Task: estimate the PBEsol result for CdAuCs2O in P21/m, monoclinic.
Answer: formation energy -0.66 eV atom⁻¹

Measurements on bulk Cd2P3I (C2/c) find a band gap of 1.74 eV (powder).
Task: estimate the HSE06 result for the (010) surface of Cd2P3I in C2/c (9.3 Å film).
Answer: calculated bandgap 0.81 eV

Task: estimate the WC result for Au substituting for Ru (site 4 of 6) in MoRu6Co3 in P3m1 (16.7% Au).
Answer: D(E) averaged from about 0.4 eV below to about 0.4 eV above EF 1.080 states/eV per atom, spin polarization near the Fermi level -6.90 %, total magnetic moment per cell 3.475 μ_B and largest on-site spin moment 1.418 μ_B

Q: What does LC-ωPBE give for H_{O} (site 7 of 8) in ZrSrP2O8 in P-1, triclinic (1/32 substitution)?
A: The calculated gap between the highest occupied and lowest unoccupied levels is 7.581 eV, the total magnetic moment per cell is 1 μ_B and the largest on-site spin moment is 0.447 μ_B.